Crystal, Symmetry, Case, expt., Functional, Result
Hf3NbC2N2, #123, -, -, DFT (PBEsol), C33 602.0 GPa; C44 154.8 GPa; polycrystalline Poisson's ratio ν (Hill average) 0.223; aggregate compressional wave velocity VP 6.610 km/s; isotropic aggregate VS 3.945 km/s; ΘD (elastic) 575.5 K
Rb2Ba2BiSb, #115, -, -, DFT (PBEsol), C33 32.65 GPa; C44 6.56 GPa; polycrystalline Poisson's ratio ν (Hill average) 0.314; aggregate compressional wave velocity VP 2.566 km/s; isotropic aggregate VS 1.336 km/s; ΘD (elastic) 122.1 K
NbW3CN3, P-6m2, -, -, DFT (PBEsol), C33 871.1 GPa; C44 200.2 GPa; polycrystalline Poisson's ratio ν (Hill average) 0.245; aggregate compressional wave velocity VP 7.100 km/s; isotropic aggregate VS 4.128 km/s; ΘD (elastic) 628.0 K
Hf3N, #167, -, -, DFT (PBEsol), C33 265.8 GPa; C44 95.59 GPa; polycrystalline Poisson's ratio ν (Hill average) 0.272; aggregate compressional wave velocity VP 4.516 km/s; isotropic aggregate VS 2.527 km/s; ΘD (elastic) 326.2 K
TaTi2Mo5, #139, -, -, hybrid DFT (HSE06), C33 327.1 GPa; C44 32.73 GPa; polycrystalline Poisson's ratio ν (Hill average) 0.383; aggregate compressional wave velocity VP 5.451 km/s; isotropic aggregate VS 2.372 km/s; ΘD (elastic) 318.4 K
AgSbF4, P4/mmm, -, -, PBEsol+D4, C33 115.4 GPa; C44 16.28 GPa; polycrystalline Poisson's ratio ν (Hill average) 0.366; aggregate compressional wave velocity VP 4.507 km/s; isotropic aggregate VS 2.070 km/s; ΘD (elastic) 286.1 K
ScTeH, #187, -, -, PBE0, C33 169.4 GPa; C44 69.85 GPa; polycrystalline Poisson's ratio ν (Hill average) 0.210; aggregate compressional wave velocity VP 5.289 km/s; isotropic aggregate VS 3.205 km/s; ΘD (elastic) 414.5 K
HfSnSe2Te2, P3m1, -, -, rVV10, C33 33.89 GPa; C44 6.41 GPa; polycrystalline Poisson's ratio ν (Hill average) 0.317
strontium nitride fluoride (Sr2NF), #166, -, -, DFT-LDA, C33 96.92 GPa; C44 37.34 GPa; polycrystalline Poisson's ratio ν (Hill average) 0.251; aggregate compressional wave velocity VP 5.042 km/s; isotropic aggregate VS 2.906 km/s; ΘD (elastic) 369.4 K
HfZrAl, P63/mmc, -, -, DFT (PBEsol), "C33 201.4 GPa; C44 63.55 GPa; Drude ħω_p (rms average over x, y and z) 4.015 eV; Drude ħω_p (ab-plane component) 3.604 eV; Drude plasma energy ħω_p along the c axis 4.732 eV; ⟨ρλ⟩ (orientational average) 11.43 10⁻¹⁶ Ω m²"
NbWSi2C4, P3m1, -, -, DFT (PBEsol), C33 467.7 GPa; C44 13.42 GPa; polycrystalline Poisson's ratio ν (Hill average) 0.387
SrPdCl4, #140, -, -, DFT (PBEsol), C33 67.86 GPa; C44 12.59 GPa; ω_max(Γ) of the simulation cell 318.3 1/cm; polycrystalline Poisson's ratio ν (Hill average) 0.343; aggregate compressional wave velocity VP 3.938 km/s; isotropic aggregate VS 1.923 km/s
scheelite calcium tungstate, -, -, "C33 128 GPa (single crystal, 293 K), C44 35.6 GPa (4.2 K, ultrasound velocities), Poisson's ratio 0.299 (tetragonal, 293 K, Hill average of single-crystal elastic constants), longitudinal speed of sound 4.616 km/s (tetragonal, 293 K, Hill average of measured adiabatic single-crystal elastic constants), transverse speed of sound 2.472 km/s (tetragonal, 293 K, Hill average of measured adiabatic single-crystal elastic constants), Debye temperature 246.5 K (from elastic constants extrapolated to 0 K, counting 2 ions (Ca, WO4) per formula unit)", DFT (r2SCAN), C33 135.6 GPa; C44 34.21 GPa; polycrystalline Poisson's ratio ν (Hill average) 0.305; aggregate compressional wave velocity VP 4.721 km/s; isotropic aggregate VS 2.501 km/s; ΘD (elastic) 353.1 K
Hf2Zr2CN3, #164, -, -, hybrid DFT (HSE06), C33 599.4 GPa; C44 123.0 GPa; polycrystalline Poisson's ratio ν (Hill average) 0.236; aggregate compressional wave velocity VP 6.859 km/s; isotropic aggregate VS 4.030 km/s; ΘD (elastic) 581.4 K
HfNb3Zn4, #139, -, -, hybrid DFT (HSE06), C33 188.3 GPa; C44 121.0 GPa; polycrystalline Poisson's ratio ν (Hill average) 0.285; aggregate compressional wave velocity VP 5.069 km/s; isotropic aggregate VS 2.778 km/s; ΘD (elastic) 362.5 K
Ba2Pb2P2O, #139, -, -, DFT (PBEsol), C33 95.36 GPa; C44 18.93 GPa; polycrystalline Poisson's ratio ν (Hill average) 0.272; aggregate compressional wave velocity VP 3.615 km/s; isotropic aggregate VS 2.022 km/s; ΘD (elastic) 223.0 K
cadmium diarsenide (CdAs2), #98, P = 1.5 GPa, -, DFT (PBEsol), C33 101.6 GPa; C44 34.28 GPa; polycrystalline Poisson's ratio ν (Hill average) 0.330
ZrNbCGa, #164, -, -, DFT (PBEsol), C33 265.4 GPa; C44 116.2 GPa; polycrystalline Poisson's ratio ν (Hill average) 0.225; aggregate compressional wave velocity VP 6.527 km/s; isotropic aggregate VS 3.887 km/s; ΘD (elastic) 515.7 K
CaLaNO, R3m, -, -, DFT (PBEsol), C33 183.6 GPa; C44 55.98 GPa; polycrystalline Poisson's ratio ν (Hill average) 0.274; aggregate compressional wave velocity VP 5.968 km/s; isotropic aggregate VS 3.329 km/s; ΘD (elastic) 436.3 K
BaHSI, #186, -, -, hybrid DFT (HSE06), C33 24.02 GPa; C44 7.26 GPa; polycrystalline Poisson's ratio ν (Hill average) 0.333; aggregate compressional wave velocity VP 2.704 km/s; isotropic aggregate VS 1.354 km/s; ΘD (elastic) 139.2 K
MoTa4NbC6, P3m1, -, -, DFT (PBEsol), C33 570.4 GPa; C44 270.8 GPa; polycrystalline Poisson's ratio ν (Hill average) 0.235; aggregate compressional wave velocity VP 7.105 km/s; isotropic aggregate VS 4.179 km/s; ΘD (elastic) 623.5 K
MoNb3C2N2, #123, -, -, DFT (PBEsol), C33 709.9 GPa; C44 121.8 GPa; polycrystalline Poisson's ratio ν (Hill average) 0.279; aggregate compressional wave velocity VP 8.238 km/s; isotropic aggregate VS 4.564 km/s; ΘD (elastic) 690.1 K
NaLi2As, #160, -, -, DFT (PBEsol), C33 32.57 GPa; C44 7.59 GPa; polycrystalline Poisson's ratio ν (Hill average) 0.197; aggregate compressional wave velocity VP 4.485 km/s; isotropic aggregate VS 2.756 km/s; ΘD (elastic) 330.1 K
In2GaNSb2, #156, -, -, DFT (PBEsol), "C33 112.0 GPa; C44 20.05 GPa; Drude ħω_p (rms average over x, y and z) 2.144 eV; Drude ħω_p (ab-plane component) 2.410 eV; Drude plasma energy ħω_p along the c axis 1.474 eV; ⟨ρλ⟩ (orientational average) 56.23 10⁻¹⁶ Ω m²"